Calculated properties

1. Sr2HfGeO6 [Fm-3m], at 5 GPa: PET-OMAD-S (machine-learned potential) arithmetic mean of the Voigt and Reuss shear moduli 113.2 GPa, E_Hill 285.3 GPa, elastic stiffness coefficient c11 365.8 GPa, elastic stiffness coefficient c12 114.9 GPa, elastic stiffness coefficient c44 105.7 GPa
2. TaNb₃CN₃ [Pmm2, no. 25], +1% [001] uniaxial strain: LAK theoretical energy band gap 0.00 eV
3. Ba₂ZrTiO₆ [P4/mmm, no. 123], -1% [001] uniaxial strain: PET-OMat-S+D3(BJ) (machine-learned potential) V/N 13.9 Å3/atom
4. In₃AlN₄ [R3m, no. 160], -0.8% biaxial strain parallel to (0001): SCAN theoretical energy band gap 0.28 eV
5. Li₂BiNbO₆ [Amm2, no. 38]: DFT (PBE) V/N 15.4 Å3/atom
6. HfZr2SiO8 [I-4]: MACE-MPA-0+D3(BJ) (machine-learned potential) enthalpy of formation -3.47 eV atom⁻¹
7. HfTiSe3Te [P21/m]: DFT-LDA density of states within about 0.4 eV of the Fermi energy 0.355 states/eV per atom
8. wurtzite MgTe [P6₃mc, no. 186], +3% biaxial strain parallel to (10-10): r2SCAN+SOC hole effective mass (harmonic mean over directions) 0.461 m0
9. Ti₇NiSi₈ [Pm, no. 6], -2.25% biaxial strain parallel to (001): BLYP theoretical energy band gap 0.00 eV
10. ferruccite (NaBF₄), -1% biaxial strain parallel to (001): DFT (PBE) energy relative to the unstrained structure 0.967 meV per atom, avg. in-plane stress (+ = tension) -0.578 GPa
11. Ca4AsI5 [I4/mmm]: PBE0@PBE theoretical E_g^dir 3.584 eV
12. InGaAlP₃ [Cm, no. 8]: MACE-MPA-0 (machine-learned potential) enthalpy of formation -0.41 eV atom⁻¹
13. KLuHf₂O₆ [Amm2, no. 38], at 15 gigapascals: DFT (PBE) hole effective mass (harmonic mean over directions) 1.518 m0
14. NaNbO3 [R3m], +1.6% biaxial strain in the (0001) plane: MACE-MPA-0 (machine-learned potential) V/N 13.4 Å3/atom [observed: unstrained NaNbO3 (Pbcm): volume 11.89 Å³/atom (diffraction)]
15. CoIr [R-3m, no. 166], with the lattice vectors of CoFe: DFT (PBEsol) density of states within about 0.2 eV of the Fermi energy 1.169 states/eV per atom, Fermi-surface average of v_F 4.520 10⁵ m/s, spin polarisation near the Fermi level 9.69 %, largest atomic spin magnetic moment 0.720 μ_B, unscreened plasma energy averaged over polarisation directions 8.816 eV, Drude ħω_p (ab-plane component) 9.051 eV
16. anti-K2NiF4-type Ca₄Sb₂O: DFT (PBEsol) enthalpy of formation -1.68 eV atom⁻¹
17. BeZnO₂ [Pmn2₁, no. 31], -3% biaxial strain parallel to (001): HSE06@PBE theoretical energy band gap 4.14 eV
18. Sb₂S₃ [Pnma, no. 62], +1.5% [010] uniaxial strain: PBE+D3(BJ) theoretical energy band gap 1.19 eV [observed: unstrained Sb2S3 (stibnite, orthorhombic, Pnma): band gap 1.71 eV (powder, UV-vis reflectance)]
19. Al₄P₂BiSb [Pmm2, no. 25], +1.2% [010] uniaxial strain: PBE0 theoretical E_g^dir 1.504 eV
20. PdPtGe [Pm, no. 6]: DFT (PBE) V/N 15.6 Å3/atom
21. GeO [P4/nmm, no. 129]: DFT-LDA V/N 13.0 Å3/atom
22. GeSi₅N₈ [Pm, no. 6], +1.5% [010] uniaxial strain: DFT (PBE) hole effective mass (harmonic mean over directions) 1.064 m0, energy relative to the unstrained structure 3.474 meV per atom, stress along the uniaxial loading direction (positive for tension) 6.692 GPa
23. InScO₃ [P6₃/mmc, no. 194]: PBE0 theoretical energy band gap 4.66 eV
24. BaCu₂S₂ [I4/mmm, no. 139]: r2SCAN meta-GGA elastic stiffness coefficient c33 121.1 GPa, elastic stiffness coefficient c44 27.78 GPa, Poisson's ratio (Hill) 0.308, polycrystalline longitudinal sound velocity 4.491 km s⁻¹, shear sound speed (polycrystalline) 2.367 km s⁻¹, Debye temperature from elastic wave velocities 294.7 K
25. ZrTiSi₄ [C2/m, no. 12], +1.6% biaxial strain parallel to (100): DFT (PBEsol) lattice parameter a 13.81 Å, unit-cell edge length b 3.662 Å, lattice parameter c 7.331 Å, density 4.504 g/cm³, mean NN distance 2.540 Å, d_min(Si–first shell) 2.367 Å
26. Au₂BiGaO₄ [P-3m1, no. 164]: DFT-LDA minimum optical phonon frequency ω_min at the Γ point (imaginary modes negative) 30.47 cm^-1
27. KScHf₂O₆ [Amm2, no. 38]: SCAN (remark: doubtful: it includes the strain energy of another functional's geometry) enthalpy of formation -3.46 eV atom⁻¹
28. ScInN₂ [R-3m, no. 166]: r2SCAN meta-GGA theoretical energy band gap 1.43 eV
29. Li₂BiH₅ [I4/m, no. 87]: AM05 (remark: without LO-TO splitting) highest-frequency Γ mode without LO–TO splitting 1482 cm^-1
30. Mn₃Rh₂O₈ [Cmce, no. 64]: PBE+U largest atomic spin magnetic moment 4.150 μ_B
31. BaCoSO [Cmcm], -1% biaxial strain in the (100) plane: DFT (PBE) theoretical energy band gap 0.00 eV [observed: unstrained BaCoSO (Cmcm): band gap 1.3 eV (single crystal, 295 K, optical conductivity from reflectance)]
32. HfSn₃S₅Se₃ [Pm, no. 6]: MACE-MPA-0+D3(BJ) (machine-learned potential) (remark: without LO-TO splitting) highest-frequency Γ mode without LO–TO splitting 319 cm^-1